Calculations on the AlNiTh (10-10) surface in P-62m, hexagonal (slab thickness = 18.0 Å) with MACE-MPA-0 (machine-learned potential) yield a surface energy of 1.32 J/m².
With HSE, we obtain for SnPd6Sr2 in C2/m, monoclinic a theoretical band gap of 0.00 eV.
With r2SCAN+D3(BJ), we obtain for the (001) surface of tetragonal YNbO4 in I41/a (8.2 Å film) an electron affinity of 3.37 eV.
Calculations on Ag3RbCs2As2 in R-3m, rhombohedral with GGA-PBEsol yield a volume of 31.3 Å³ per atom.
Calculations on a (100) surface slab of Zn2Mg2Ca3 (around 11 Å in thickness, indices relative to the ordered structure's axes) with r²SCAN yield a density of states within about 0.2 eV of the Fermi level of 0.761 states/eV per atom.
With r2SCAN+D3(BJ), we obtain for Pd8Cd3Ga in P1 a density of states within about 0.4 eV of the Fermi level of 0.338 states/eV per atom and an energy of mixing from Pd2Cd and Pd2Ga in the C2/m structure of 2.044 meV/atom.
Calculations on ordered Hf0.5Zr0.5O in P321, trigonal with SCAN yield a density of states within about 0.4 eV of the Fermi level of 0.044 states/eV per atom.
Calculations on orthorhombic perovskite yttrium indate with HSE yield a theoretical widest gap near the Fermi level of 4.302 eV and a theoretical gap between filled and empty levels of 4.302 eV. When YInO3 (P63cm) is measured, the band gap is 3.8 eV (powder, diffuse reflectance edge).
With GGA-PBEsol, we obtain for the CuNiCo2 (11-20) surface in P3m1, trigonal (slab thickness = 4.9 Å) a work function of 4.56 eV.
Calculations on Al5Co2Rh2Ru in P2/m, monoclinic with v2-sregTM yield a theoretical band gap of 0.00 eV.
Calculations on substitutional Zn on the Ge site (4-fold site) in GaNi4Sc2Ge3 in P-4m2, tetragonal (sublattice concentration 1/12) with PET-OMat-S (machine-learned potential) yield a substitution energy of 0.50 eV.
With HSE, we obtain for wolframite-type ScTaO4 in P2/c a theoretical widest gap near the Fermi level of 5.795 eV and a theoretical gap between filled and empty levels of 5.795 eV.
With r²SCAN, we obtain for IrSc6O12 in R-3, rhombohedral a formation energy of -3.20 eV per atom.
With GGA-PBEsol, we obtain for neutral antisite In on the Al sublattice (site 1 of 3) in Al5InSc6 in Immm, orthorhombic (24-atom supercell, elemental reference states) a formation energy of 0.09 eV.
With HSE, we obtain for the (11-20) surface of YNi4ZnSn2 in R-3m (6.3 Å film) (remark: doubtful) a density of states within about 0.2 eV of the Fermi level of 0.420 states/eV per atom.
With B1WC, we obtain for W substituting for Ti in geikielite (MgTiO3) in R-3 (1 in 8) a theoretical widest gap near the Fermi level of 3.525 eV, a theoretical gap between filled and empty levels of 0.000 eV, a net spin moment of the cell of 2 μB and a largest spin moment on one atom of 1.134 μB. Measurements on undoped MgTiO3 (R-3) find a band gap of 3.7 eV (298 K).
With LDA, we obtain for a two-dimensional crystal of ordered SnS0.25Se1.75 in Cm, monoclinic (1-layer slab) (remark: doubtful) a mean electron effective mass of 0.32 electron masses.
With WC, we obtain for Ru5Ta in C2/c, monoclinic a density of states within about 0.4 eV of the Fermi level of 1.001 states/eV per atom.
Calculations on the ZnRh5Fe4 (110) surface in P4/mmm, tetragonal (slab thickness = 8.4 Å) with WC yield a net magnetic moment of 1.70 μB per atom.
Calculations on the Sn3Y5 (100) surface in I4/mcm, tetragonal (slab thickness = 11.9 Å) with optPBE-vdW (remark: doubtful: it includes the strain energy of another functional's geometry) yield a surface energy of 1.16 J/m².
Calculations on a neutral K self-interstitial in CoMgK2H6 in P-3, trigonal (30 atoms/cell) with r²SCAN yield a largest shift of a host atom of 1.001 Å.
Calculations on WTa2ZrC4 in I-4m2, tetragonal with PET-MAD-S 1.6 (machine-learned potential) yield a formation energy of -0.56 eV per atom.
Calculations on a neutral H interstitial in TaMoCo5Al in Amm2 (32-atom cell) with HSE (remark: doubtful: the cells may be in different spin or electronic states, so their differences needn't come from the stated change) yield a density of states within about 0.4 eV of the Fermi level of 0.340 states/eV per atom.
Calculations on a neutral Ba vacancy defect in InCu2BaS4 in I-42m, tetragonal (32 atoms/cell) with EV93 (remark: doubtful: the average over energy may be far from the value at the Fermi level itself, and can even change the other way) yield a density of states within about 0.4 eV of the Fermi level of 0.419 states/eV per atom.
With r²SCAN, we obtain for W2Ca2N5 in C2/m, monoclinic a formation energy of -0.94 eV per atom.
With r²SCAN, we obtain for GaNi2La2 in C2/c, monoclinic a lattice constant a of 9.519 Å, a lattice constant b of 5.558 Å and a lattice constant c of 8.007 Å.
Calculations on substitutional Bi on the Sn site (site 1 of 2) in ordered Si0.5Ge0.25Sn0.25 in R3m, rhombohedral (sublattice concentration 1/8) with PET-MAD-S 1.6 (machine-learned potential) yield a substitution energy of 0.87 eV.
With r²SCAN, we obtain for the Co3Ir4Ru (110) surface in P4/mmm, tetragonal (slab thickness = 5.6 Å) (remark: doubtful) a work function of 5.03 eV.
Calculations on NiTa3 in Pm-3n, cubic with GGA-PBEsol yield a density of states within about 0.4 eV of the Fermi level of 1.015 states/eV per atom.
Calculations on the ZrScPSe (11-20) surface in R3m, rhombohedral (slab thickness = 7.3 Å) with r2SCAN+rVV10 yield a work function of 3.56 eV.
With HSE, we obtain for Cu2Pd5Hf in I4/mmm, tetragonal (remark: doubtful: it includes the strain energy of another functional's geometry) a formation energy of -0.64 eV per atom.
Calculations on substitutional K on the Cs site in CsF2 in I4/mmm, tetragonal (20% K substitution) with GGA-PBEsol yield a density of states within about 0.4 eV of the Fermi level of 0.539 states/eV per atom.